Computed values

intermetallic Mn2Fe3 (space group Fmmm) by DFT-PBEsol → atomic volume 10.7 Å³/atom
intermetallic Ni2AuSn (space group Cmcm), (001) in-plane biaxial strain of +2.4% by DFT-PBEsol → lattice constant a 6.212 angstrom, lattice constant b 8.991 angstrom, cell parameter along the c axis 4.178 angstrom, crystallographic density Dx 12.33 g cm⁻³, mean nearest-neighbour (NN) spacing 2.585 angstrom, distance from nickel to the closest atom in its first coordination shell 2.565 angstrom
rocksalt calcium sulfide (space group Fm-3m), (001) in-plane biaxial strain of +1.5%, no out-of-plane cell relaxation by optB88-vdW → directional harmonic mean hole mass ⟨1/mh*⟩⁻¹ 0.512 mₑ, total energy per atom referenced to zero strain 4.560 meV atom⁻¹, average in-plane normal stress (+ tensile, − compressive) 2.192 GPa
ordered W0.75Mo0.25SeTe (space group Pmm2), -3% axial strain along [001] at fixed cross-section by DFT-HSE06 → calculated band gap Eg 1.10 eV
Al2 In1 N1 P2 (space group P3m1), cell parameters taken from GaAl2NP2 by PBE0 (remark: doubtful: the run may have ended in a false, metastable or unconverged electronic or spin state) → calculated direct band gap 0.364 eV
Al2 B4 N3 Sb3 (space group P3m1) by rev-vdW-DF2 → E_form 0.42 eV/atom
aluminum nitride (space group F-43m) by PW91 → atomic volume 10.7 Å³/atom; vs expt.: AlN (P63mc): volume = 10.43 Å³/atom (diffraction)
Ge2SSe, sheet by DFT-PBE → me* 0.28 mₑ
Mo1 S1 Te1 (space group R3m) by r2SCAN+D3(BJ) → atomic volume 21.2 Å³/atom
PbSi3CGe3 (space group R3m), at 1.5 GPa by DFT-PBEsol → atomic volume 19.7 Å³/atom
scandium lead tantalum oxide (ScPb2TaO6) (space group P4/mmm), starting from the P4/mmm structure by DFT-r2SCAN → atomic volume 13.5 Å³/atom
ordered Sc0.5In0.25Al0.25N (space group Cmmm) by DFT-PBE → longest center-to-vertex distance in the In coordination polyhedron 2.351 angstrom
intermetallic Ni3Fe (space group Pmmn) by SevenNet-l3i5 (machine-learned potential) → E_form -0.09 eV/atom
cadmium zinc oxide (CdZn6O7) (space group C2/m) by DFT-PBE → calculated direct band gap 0.620 eV
scandium copper aluminum oxide (ScCu2AlO4) (space group P-3m1) by SevenNet-l3i5 (machine-learned potential) → arithmetic mean of the Voigt and Reuss shear moduli 50.64 GPa, isotropic Young's modulus in the Voigt–Reuss–Hill (VRH) scheme 136.3 GPa, single-crystal elastic constant C11 199.5 GPa, single-crystal elastic constant C12 83.95 GPa, single-crystal elastic constant C13 98.09 GPa, single-crystal elastic constant C33 465.8 GPa
Ag1 As1 Cl1 In1 (space group I2_12_12_1) by PET-OMat-S (machine-learned potential) → lowest optical phonon frequency at Γ (imaginary shown as negative) 18.34 cm⁻¹
Ba2 O6 Pr1 Sb1 (space group Fm-3m), (110) in-plane biaxial strain of +0.8% by DFT-PBEsol → atomic volume 15.8 Å³/atom
C2 Si1 Ti1 (space group R3m), (0001) in-plane biaxial strain of +1% by DFT-PBEsol (remark: doubtful) → me* 0.77 mₑ
copper aluminum chromium sulfide (CuAlCr4S8) (space group F-43m), at 6 gigapascals by DFT-PBEsol → maximum site-projected spin moment 3.227 Bohr magnetons; vs expt.: CuAlCr4S8 (F-43m) at ambient pressure: ordered moment = 2.2 μB (for Cr, 2 K, powder neutron diffraction)
strontium titanium tin oxide (Sr2TiSnO6) (space group I4/m) by GLLB-SC (remark: doubtful) → directional harmonic mean hole mass ⟨1/mh*⟩⁻¹ 2.066 mₑ
scandium gallium aluminum nitride (ScGaAlN3) (space group I4mm), (001) in-plane biaxial strain of -3% by DFT-HSE06 → calculated direct band gap 1.887 eV
ordered Mg0.125Cd0.875O (space group P3m1) by DFT-PBEsol → E_form -1.20 eV/atom
Chevrel-phase NaMo6Se8, (0001) in-plane biaxial strain of +1.2% by DFT-PBEsol → lattice constant a 9.588 angstrom, cell parameter along the c axis 11.65 angstrom, crystallographic density Dx 6.607 g cm⁻³, mean nearest-neighbour (NN) spacing 2.536 angstrom, distance from molybdenum to the closest atom in its first coordination shell 2.507 angstrom, longest center-to-vertex distance in the Mo coordination polyhedron 2.733 angstrom; vs expt.: unstrained NaMo6Se8 (R-3): a = 9.572, c = 11.716 Å (300 K, diffraction)
scandium manganese iridium boride (Sc2MnIr5B2) (space group P4/mbm) by DFT-PBE → E_form -0.74 eV/atom
InAlN2 (space group P3m1) by DFT-r2SCAN (remark: doubtful: it includes the strain energy of another functional's geometry) → E_form -0.73 eV/atom
zirconium tin sulfide (ZrSnS4), two-dimensional crystal by HSE06@PBE → calculated direct band gap 1.840 eV
ordered Hf0.5Zr0.5 (space group Pm-3m) by DFT-PBE → atomic volume 22.5 Å³/atom
lead tin titanium oxide (Pb2SnTi3O9) (space group P-3m1) by SevenNet-0 (machine-learned potential) (remark: without LO-TO splitting) → ω_max(Γ) 758 cm⁻¹
Hf2Ti5IrSi8 (space group Pm), +3.6% biaxial strain in the (010) plane by DFT-PBE → density of states within about 0.4 eV of the Fermi energy 0.526 states/eV per atom
Mo1 S1 Se1 (space group P-6m2) by GW (G0W0@PBE) → calculated band gap Eg 1.05 eV; vs expt.: Mo1 S1 Se1 (P3m1): optical gap = 1.68 eV (film, 1 layer, photoluminescence)
ordered BaZr0.5Ti0.5O3 (space group Fm-3m), (001) in-plane biaxial strain of -1% by PET-OMat-S (machine-learned potential) → atomic volume 13.9 Å³/atom
ordered Ge0.25Si0.75O2 (space group P-4), (001) in-plane biaxial strain of +1.5%, no out-of-plane cell relaxation by DFT-PBEsol → total energy per atom referenced to zero strain 1.047 meV atom⁻¹, average in-plane normal stress (+ tensile, − compressive) 0.754 GPa